First-principles data

HSE06 hybrid DFT predicts that Ta3Cr (space group No. 71) has a volume of 16.5 Å³ per atom.
PET-OMAD-S+D3(BJ) (machine-learned potential) predicts that tellurium disulfide (space group No. 166) (remark: doubtful: it relaxed to a cell whose proportions differ from the given one's by over 8%) has a volume of 22.5 Å³ per atom.
r2SCAN meta-GGA predicts that delafossite YCuO2 (space group No. 166) ((11-20) in-plane biaxial strain of -1%) has a volume of 15.1 Å³ per atom.
SCAN+rVV10 predicts that AuSn2Sb (space group No. 166) ((0001) in-plane biaxial strain of +3%) has a volume of 25.4 Å³ per atom.
GAM predicts that Co2Al3Si (space group Pn-3m) has a volume of 14.0 Å³ per atom.
HSE06 hybrid DFT gives Hf2SiN (space group P63/mmc) a volume of 14.7 Å³ per atom.
HSE06 hybrid DFT predicts that Zn2GeSiN4 (space group No. 121) has a volume of 10.7 Å³ per atom.
r2SCAN meta-GGA predicts that WVC2 (space group No. 174) has a volume of 10.6 Å³ per atom.
DFT (PBEsol) gives GdIr2Ga2 (space group No. 139) (uniaxial strain ∥ [001]: -1%) a volume of 17.5 Å³ per atom.
vdW-DF-C09 predicts that ZrCu2Zn (space group Fm-3m) has a volume of 14.1 Å³ per atom. When it is measured, the volume is 14.75 Å³/atom (diffraction).
SevenNet-l3i5 (machine-learned potential) predicts that Ni4AuCuSn2 (space group No. 38) has a volume of 14.2 Å³ per atom.
HSE06 hybrid DFT gives Si5C (space group No. 156) ((0001) in-plane biaxial strain of +1.6%) a volume of 17.1 Å³ per atom.
r2SCAN+rVV10 gives CoPdGe4 (space group No. 166) ((0001) in-plane biaxial strain of -1%) a volume of 16.1 Å³ per atom.
MACE-MPA-0 (machine-learned potential) gives TaNiCuAl (space group F-43m) a volume of 13.6 Å³ per atom.
r2SCAN meta-GGA predicts that MoPd2 (space group I4/mmm) has a volume of 15.1 Å³ per atom.
DFT (PBEsol) gives wurtzite cadmium(II) selenide a volume of 28.3 Å³ per atom. In the lab, it shows a volume of 28.05 Å³/atom (diffraction).
rVV10 predicts that Ta2NbS6 (space group No. 8) has a volume of 20.0 Å³ per atom.
HSE06 hybrid DFT gives BeGaAlTe4 (space group No. 82) ((001) in-plane biaxial strain of +0.8%) a volume of 29.1 Å³ per atom.
DFT (PBEsol) predicts that SrAgIn2Sn (space group No. 107) has a volume of 26.3 Å³ per atom.
DFT-LDA gives GaAlP2 (space group P3m1) (+2% uniaxial strain along [11-20]) a volume of 20.3 Å³ per atom.
r2SCAN meta-GGA predicts that FrPtCl6 (space group R-3m) has a volume of 30.7 Å³ per atom.
DFT-LDA predicts that MgZnCuInS4 (space group I-4) has a volume of 20.1 Å³ per atom.
DFT (PBEsol) predicts that BaMg2O3 (space group No. 71) ((010) in-plane biaxial strain of -0.75%) has a volume of 13.1 Å³ per atom.
HSE06 hybrid DFT predicts that TaNiCo2Cu2 (space group No. 44) (remark: doubtful: the cell isn't fully relaxed) has a volume of 12.7 Å³ per atom.
PET-OMAD-S (machine-learned potential) predicts that Cd5Se4Te (space group No. 160) has a volume of 29.3 Å³ per atom.
PET-OMat-S (machine-learned potential) predicts that LaNi2As2 (space group No. 69) has a volume of 17.4 Å³ per atom.
r2SCAN+SOC predicts that RbMgAsBrCl5 (space group No. 1) has a volume of 30.7 Å³ per atom.
SevenNet-l3i5 (machine-learned potential) gives Ga3Al2Bi3Sb2 (space group No. 5) ((001) in-plane biaxial strain of +1.6%) a volume of 32.9 Å³ per atom.
PET-MAD-S 1.6 (machine-learned potential) gives MoW2N3 (space group No. 8) a volume of 10.1 Å³ per atom.
DFT (PBEsol) predicts that InGaSe3 (space group No. 9) has a volume of 26.5 Å³ per atom.
GFN1-xTB (tight binding) gives InAl2P3 (space group No. 44) (at p = 1 GPa) a volume of 22.7 Å³ per atom.
r2SCAN+D3(BJ) gives BiSbS2Br2 (space group No. 2) a volume of 27.7 Å³ per atom.